Computed values

magnesite (CMgO$_{3}$), uniaxial [1$\bar{1}$00] strain of -3%
functional: DFT-PBEsol
volume: 9.2 Å^3/atom
lab value: unstrained CMgO3 (R-3c): volume 9.32 Å³/atom (diffraction)

Hg6SSe2Te3 (Pm)
functional: r²SCAN+rVV10
volume: 31.1 Å^3/atom

intermetallic AuCu$_{4}$Ag (#216)
functional: DFT-PBEsol
lowest zone-centre optic mode frequency (negative when imaginary): 68.32 cm^-1

NbIrCoAl (F-43m)
functional: r²SCAN-L
density of states within about 0.2 eV of the Fermi energy: 0.202 states/eV per atom
⟨v$_{F}$⟩: 1.880 10⁵ m/s
degree of spin polarisation around E$_{F}$: 94.23 %
largest on-site spin moment: 1.594 Bohr magnetons

ordered In$_{0.5}$Al$_{0.25}$Ga$_{0.25}$P$_{0.5}$Sb$_{0.5}$ (#8), -0.8% biaxial strain parallel to (010)
functional: DFT (r2SCAN)
volume: 26.9 Å^3/atom

O$_{5}$Sb$_{2}$ (#43), -2% biaxial strain parallel to (001)
functional: DFT-PBEsol
lowest zone-centre optic mode frequency (negative when imaginary): 85.24 cm^-1
ε$_{∞}$ (isotropic average): 4.465
n$_{∞}$ (orientational average): 2.113
lab value: unstrained O5Sb2 (C2/c): refractive index 2 (at 589 nm)

copper gold oxide (CuAuO$_{2}$) (#166)
functional: hybrid DFT (HSE06)
lowest zone-centre optic mode frequency (negative when imaginary): -169.4 cm^-1

barium antimonide (BaSb) (#12)
functional: DFT (LDA)
remark: doubtful: it includes the strain energy of another functional's geometry
heat of formation: -0.99 eV atom⁻¹

ordered Mg$_{0.5}$Zn$_{0.5}$S$_{0.25}$Se$_{0.75}$ (#156), uniaxial [11$\bar{2}$0] strain of +2%
functional: SevenNet-0 (machine-learned potential)
volume: 24.6 Å^3/atom

hafnium molybdenum niobium nitride (HfMo$_{2}$NbN$_{4}$) (#25)
functional: DFT-PBEsol
modulus of rigidity (Hill average): 188.7 GPa
VRH Young's modulus: 477.1 GPa
Voigt-Reuss-Hill Poisson ratio ν$_{VRH}$: 0.264
speed of sound (longitudinal, polycrystalline): 7.514 km/s
transverse elastic wave velocity in the polycrystal: 4.252 km/s
Debye temperature from elastic constants: 646.5 K

Pb$_{3}$SSe$_{3}$Sn (#8)
functional: RS-DDH+SOC
computed bandgap: 0.40 eV

ordered Zr$_{0.5}$Ti$_{0.5}$Se$_{2}$ (#10), +3% (100) biaxial strain, out-of-plane dimension fixed
functional: r²SCAN+D3(BJ)
strain energy: 18.25 meV/atom
avg. in-plane stress (+ = tension): 3.907 GPa